How well do first-principles methods describe orthorhombic Sr2Ge (Pnma)?

### Volume
| source | value | notes |
|---|---|---|
| hybrid DFT (HSE06) | 33.93 Å³/atom | calculated |
| r2SCAN+rVV10 | 33.12 Å³/atom | calculated |
| optB86b-vdW | 32.81 Å³/atom | calculated |
| MACE-MPA-0+D3(BJ) (machine-learned potential) | 32.07 Å³/atom | calculated |
| MACE-MPA-0 (machine-learned potential) | 33.59 Å³/atom | calculated |
| DFT (r2SCAN) | 33.68 Å³/atom | calculated |
| DFT (PBEsol) | 32.54 Å³/atom | calculated |
| DFT (PBE) | 34.21 Å³/atom | calculated |
| r2SCANh | 33.68 Å³/atom | calculated |
| lab | 33.67 Å³/atom | diffraction |